## NaVO(PO4) [Pnma]
r2SCAN+U results
n-type DOS effective mass: 3.3 m₀
conduction band effective density of states Nc at room temperature: 1.5e+20 cm^-3
E(next same-spin CB) − E(lowest CB): 0.15 eV
mh*: 18 m₀
m*_DOS,h: 16 m₀
effective valence band density of states (300 K): 1.7e+21 cm^-3

## Te2SO4F6 [No. 19]
r2SCAN shifted to the HSE06 gap results
long-wavelength refractive index: 1.66
high-frequency dielectric constant ε∞: 2.77
refractive index n (λ = 589 nm): 1.69
birefringence Δn at long wavelengths: 0.069
refractive-index anisotropy at 589 nm: 0.076
νd: 38

## GaGeSb [No. 164]
r2SCAN+rVV10 results
Ge 4p electron count per atom (filled states): 2.6
centre of gravity of the occupied Ge 4p states with respect to the Fermi energy: -3.88 eV
Sb 5s electron count per atom (filled states): 1.4
centre of gravity of the occupied Sb 5s states with respect to the Fermi energy: -9.72 eV
Sb 5p electron count per atom (filled states): 3.3
centre of gravity of the occupied Sb 5p states with respect to the Fermi energy: -3.13 eV

## ordered Zr0.5Ti1.5Cu [No. 99]
r²SCAN results
400–700 nm absorption cross section per volume of a sphere in water in the small-particle limit: 15 μm²/μm³
700–1350 nm absorption cross section per volume of a sphere in water in the small-particle limit: 4.0 μm²/μm³

## Ce4LiS5 [No. 87]
r²SCAN results
minimum Li–S interatomic distance: 2.81 angstrom
minimum Ce–S interatomic distance: 2.87 angstrom

## Eu2PtSi3 [P6/mmm]
r²SCAN results
imaginary part of the interband dielectric function at 3 eV: 12
imaginary part of the interband dielectric function at 5 eV: 6.6

## Ga2Zn3Ca3 [No. 63]
r²SCAN results
400–700 nm absorption cross section per volume of a sphere in water in the small-particle limit: 22 μm²/μm³
700–1350 nm absorption cross section per volume of a sphere in water in the small-particle limit: 5.3 μm²/μm³

## MnLaSbO [No. 129]
HSE results
calculated minimum direct energy gap: 1.46 eV
calculated E_gap with SO coupling: 1.14 eV

## K2SO4 [No. 62]
r²SCAN results
average volume per atom: 15.3 Å³ per atom
experiment: volume = 15.50 Å³/atom (diffraction)

## Na3H2F [No. 164]
r²SCAN results
effective mass of conduction electrons within the a–b plane: 0.74 m₀
me* along c: 0.34 m₀

## Pd2FeNa3O6 [No. 2]
HSE results
calculated E_gap: 2.13 eV

## Cu5Ni5Ca2 [No. 47]
r²SCAN results
average volume per atom: 13.9 Å³ per atom

## InLuO3 [No. 62]
r²SCAN results
slope of Eg versus pressure: 41.2 meV/GPa
calculated bandgap volume deformation potential αV: -6.46 eV
calculated slope of the minimum direct gap vs. ln(V/V0): -6.46 eV
bulk modulus of elasticity: 157 GPa

## VNiRh2 [P4/mmm]
r²SCAN results
magnetisation μ0M: 0.16 T
spin polarization at EF: -52 %

## PaAc2Tl2S6 [No. 12]
r2SCAN+rVV10 results
total magnetic moment per atom: 0.09 Bohr magnetons per atom

## ZnTlKF4 [No. 107]
r²SCAN results
minimum Zn–F interatomic distance: 2.00 angstrom
minimum Tl–F interatomic distance: 2.71 angstrom
minimum K–F interatomic distance: 2.75 angstrom

## SnNiCa [No. 62]
r²SCAN results
imaginary part of the interband dielectric function at 3 eV: 7.9
imaginary part of the interband dielectric function at 5 eV: 5.1

## Hf3TiN [Pm-3m]
r²SCAN results
lightness (L*): 73
a*: 2
CIE 1976 b* coordinate: 3
chroma in the CIE L*a*b* colour space: 4

## ZnBaOTe [No. 156]
r2SCAN+rVV10 shifted to the HSE06 gap results
RI at 589 nm (polarization ⊥ c): 2.67
refractive index along the c axis at 589 nm: 2.27

## TlPbMnCl6 [P1]
r2SCAN+U+rVV10 results
mean atoms-in-molecules (AIM) charge on Tl: 0.79 e
mean atoms-in-molecules (AIM) charge on Pb: 1.35 e
mean atoms-in-molecules (AIM) charge on Mn: 1.60 e
mean atoms-in-molecules (AIM) charge on Cl: -0.62 e

## Zn2HgTe3 [No. 9]
GW (G₀W₀@r2SCAN) results
calculated minimum direct energy gap: 1.56 eV
quasiparticle renormalization factor Z at the VBM: 0.77
quasiparticle weight at the conduction band minimum: 0.79
calculated E_gap with SO coupling: 1.30 eV
calculated smallest same-k valence-to-conduction gap with SOC: 1.30 eV

## C18H12Lu2O14 [No. 2]
r2SCAN+rVV10 results
C 2p electron count per atom (filled states): 2.5
occupied C 2p band center relative to the valence band maximum: -4.62 eV
O 2p electron count per atom (filled states): 4.7
occupied O 2p band center relative to the valence band maximum: -3.34 eV

## CuDySb2 [No. 129]
r²SCAN results
real dielectric function ε1(633 nm): 5.1
imaginary part of the dielectric function at 633 nm: 17

## AlRh2Hf2 [No. 71]
r²SCAN results
mean Hf Bader volume: 14.5 Å^3
mean Rh Bader volume: 24.7 Å^3
mean Al Bader volume: 8.9 Å^3